Calculated properties

formula, space group, theory, remark, computed E_gap [eV], lab value
CuTaO3, Pnma, r2SCANh, -, 1.76, "CuTaO3 (R-3c): band gap 2.23 eV (powder, diffuse reflectance)"
ordered Ge0.75Si0.25, #156, hybrid DFT (HSE06), -, 0.66, -
ordered BeGe0.5Si0.5As2, #82, evGW0, -, 1.61, -
Bi2ThO4Te, #123, hybrid DFT (HSE06), -, 0.24, -
TlInTeO6, #113, hybrid DFT (HSE06), -, 1.15, -
ThSn2S4, #13, HSE06+D3, -, 1.43, -
calcium hafnate, #204, hybrid DFT (HSE06), -, 5.98, -
K2ZnO2, Ibam, hybrid DFT (HSE06), -, 3.71, -
GeTeSe, #9, hybrid DFT (HSE06), -, 1.49, -
Mg2ScTaO6, #146, DFT (r2SCAN), -, 4.93, -
CuMg4V3O12, #122, hybrid DFT (HSE06), -, 2.58, -
ScCrO4Cl, C2/m, hybrid DFT (HSE06), -, 2.30, -
FeGaO3, C2/m, hybrid DFT (HSE06), -, 3.76, "FeGaO3 (Pna21): band gap 2.7 eV (approximate value, photocatalyst sample)"
Zn(OH)F, Pnma, hybrid DFT (HSE06), -, 4.77, "Zn(OH)F (Pna21): optical gap 3.25 eV (298 K, indirect transition assumed, UV-Vis Tauc plot)"
NaZnAs, #129, r2SCAN+rVV10, -, 0.95, -
Tl3Nd3WO12, #146, hybrid DFT (HSE06), 4f levels left out, 3.32, -